{"formula": "Al3NPAs", "sg": "P3m1", "xc": "PBEsol0", "calculated band gap E_g [eV]": 0.42}
{"formula": "CdMg2CoO4", "sg": "Pm, no. 6", "xc": "PET-OMat-S (machine-learned potential)", "bulk modulus B_0 [GPa]": 109}
{"formula": "HfSnS2Te2", "sg": "P3m1, no. 156", "case": "(0001)-plane biaxial strain: +1%, cell clamped out of plane", "xc": "optB88-vdW", "near-Fermi-level density of states (DOS, window half-width ≈ 0.2 eV) [states/eV per atom]": 0.255}
{"formula": "KAg4In6", "sg": "P-6m2, no. 187", "xc": "PET-OMAD-S (machine-learned potential)", "remark": "without LO-TO splitting", "ω_max(Γ) [cm^-1]": 150}
{"formula": "B3P2Sb", "sg": "Cmc21, no. 36", "xc": "r2SCAN meta-GGA", "E_form [eV/atom]": -0.10}
{"formula": "FeCo3Ni", "sg": "Cm, no. 8", "case": "(001)-plane biaxial strain: -2.25%, cell clamped out of plane", "xc": "DFT (PBEsol)", "remark": "doubtful", "strain energy [meV per atom]": 19.61}
{"formula": "PtIn2", "sg": "I4/mcm, no. 140", "case": "in the unit cell of PtTl2", "xc": "r2SCAN meta-GGA", "remark": "doubtful", "near-Fermi-level density of states (DOS, window half-width ≈ 0.2 eV) [states/eV per atom]": 0.344}
{"formula": "NbMo3Se4Te4", "sg": "P3m1, no. 156", "xc": "DFT (PBE)", "remark": "doubtful", "near-Fermi-level density of states (DOS, window half-width ≈ 0.4 eV) [states/eV per atom]": 0.288}
{"formula": "Sn2SSe", "sg": "R-3m, no. 166", "xc": "DFT (PBEsol)", "Hill-averaged shear modulus G_H [GPa]": 33.10, "Hill-averaged Young's modulus [GPa]": 83.72, "elastic stiffness coefficient c11 [GPa]": 102.1, "elastic stiffness coefficient c12 [GPa]": 30.74, "elastic stiffness coefficient c13 [GPa]": 46.08, "elastic stiffness coefficient c33 [GPa]": 83.74}
{"formula": "Ag2Se", "sg": "Pn-3m, no. 224", "xc": "DFT (PBE)", "volume per atom [Å³ per atom]": 31.7, "measured": "Ag2Se (P212121): volume 19.86 Å³/atom (290 K, diffraction)"}
{"formula": "WMoS2Se2", "sg": "P-6m2, no. 187", "xc": "PBE+D3(BJ)", "elastic stiffness coefficient c13 [GPa]": 12.08, "elastic stiffness coefficient c33 [GPa]": 68.04, "elastic stiffness coefficient c44 [GPa]": 22.74}
{"formula": "LaVO3", "sg": "Pm-3m, no. 221", "xc": "PBEsol+U", "remark": "doubtful", "magnetic moment per atom [μ_B/atom]": 0.12}
{"formula": "TaVC2", "sg": "R-3m", "xc": "DFT (PBE)", "E_form [eV/atom]": -0.53}
{"formula": "Ce2BiAlO6", "sg": "P4/mmm", "xc": "DFT (PBEsol)", "volume per atom [Å³ per atom]": 13.5}
{"formula": "gamma-Si3N4", "sg": "Fd-3m", "xc": "DFT-LDA", "bulk modulus B_0 [GPa]": 305, "measured": "bulk modulus 300 GPa (γ (cubic spinel), polycrystal)"}
{"formula": "W2Mo2S3Se5", "sg": "P3m1, no. 156", "case": "(0001)-plane biaxial strain: -3%, cell clamped out of plane", "xc": "GLLB-SC", "calculated lowest direct bandgap [eV]": 1.671}
{"formula": "NbWS2Se2", "case": "free-standing 2D crystal, +1.5% in-plane biaxial strain", "xc": "DFT-LDA", "remark": "doubtful", "work function [eV]": 5.55}
{"formula": "CuScNF", "sg": "P3m1, no. 156", "xc": "WC", "remark": "doubtful", "hole effective mass (harmonic mean over directions) [m_0]": 5.493}
{"formula": "CdZnGa4O8", "sg": "F-43m, no. 216", "case": "in the unit cell of CdZnIn4O8", "xc": "MACE-MPA-0 (machine-learned potential)", "Hill-averaged shear modulus G_H [GPa]": 15.23, "Hill-averaged Young's modulus [GPa]": 42.24, "elastic stiffness coefficient c11 [GPa]": 67.41, "elastic stiffness coefficient c12 [GPa]": 59.22, "elastic stiffness coefficient c44 [GPa]": 33.62, "Poisson's ratio ν_H in the Hill approximation": 0.386}
{"formula": "SiO2", "sg": "Imma, no. 74", "case": "+0.8% (100) biaxial strain", "xc": "DFT (PBE)", "calculated band gap E_g [eV]": 5.35, "measured": "unstrained SiO2 (phase not stated): band gap 9.0 eV (indirect)"}
{"formula": "Sr2AlBiO6", "sg": "Fm-3m", "xc": "DFT (PBEsol)", "remark": "doubtful: the gap is so narrow that the bands may be inverted", "hole effective mass (harmonic mean over directions) [m_0]": 0.928}
{"formula": "SnCuO2", "sg": "P4/nmm, no. 129", "xc": "PBE+D3", "near-Fermi-level density of states (DOS, window half-width ≈ 0.2 eV) [states/eV per atom]": 0.366}
{"formula": "ZrTiSiGe", "sg": "Pm, no. 6", "xc": "DFT (PBE)", "near-Fermi-level density of states (DOS, window half-width ≈ 0.2 eV) [states/eV per atom]": 0.274}
{"formula": "Ga5P2As2Sb", "sg": "I-4m2, no. 119", "case": "+3.6% (001) biaxial strain", "xc": "GFN1-xTB (tight binding)", "volume per atom [Å³ per atom]": 25.1}